In experiments on LaTi2Al20 (Fd-3m), the volume is 17.52 Å³/atom (298 K, diffraction). LaTi2Al20 [Fd-3m, #227] was studied in vdW-DF-cx, where its atomic volume equals 17.2 Å3/atom.
Within RPBE, potassium triniobate [Cmcm, #63] is found to have a ΔEf of -2.51 eV per atom.
Within SCAN, Reuss's bound, as under hydrostatic pressure, barium zinc fluoride [Cmc21, #36] is found to have a K0 of 59 GPa.
In the lab, TiF3 (R-3c) shows a volume of 14.53 Å³/atom (diffraction). Within revPBE+D3, rhombohedral titanium trifluoride is found to have an atomic volume of 14.5 Å3/atom.